PbCdSSe (P6̄m2, #187) by PET-OMAD-S (machine-learned potential) (remark: doubtful: it includes the strain energy of another functional's geometry) → ΔEf -0.32 eV per atom
HfSe₂ (I4₁/amd, #141) by HSE06@PBE → computed smallest valence-to-conduction band gap at the same k-point 1.371 eV [experiment: HfSe2 (1T, P-3m1): smallest direct gap = 2.02 eV (reflectivity)]
zinc-blende InAs (F-43m), -3% biaxial strain in the (001) plane, other dimensions held by revPBE+D3(BJ) (remark: doubtful: the smearing may have much effect on the result; without LO-TO splitting) → maximum zone-center phonon frequency (no LO-TO splitting) 236 cm⁻¹ [experiment: unstrained InAs (F-43m): highest zone-centre phonon = 216.3 cm⁻¹ (Raman line scan)]
SnGeSe₂, nanosheet, isotropic in-plane strain of +4% by revTPSS → orientationally averaged effective hole mass (harmonic average) 0.306 m0